Computed values

Formula	Space group	experiment	Theory	Mean atomic volume [A^3/atom]
Sb4O5Br2	P2_1/c	volume 20.61 Å³/atom (293 K, diffraction)	r²SCAN	21
NaSr3Mg4Rh2	Pm	-	r²SCAN	30
La2Tl2Te	P63/mmc	-	r2SCAN+rVV10	33
RbVB2O6	P2_1/c	-	r²SCAN	15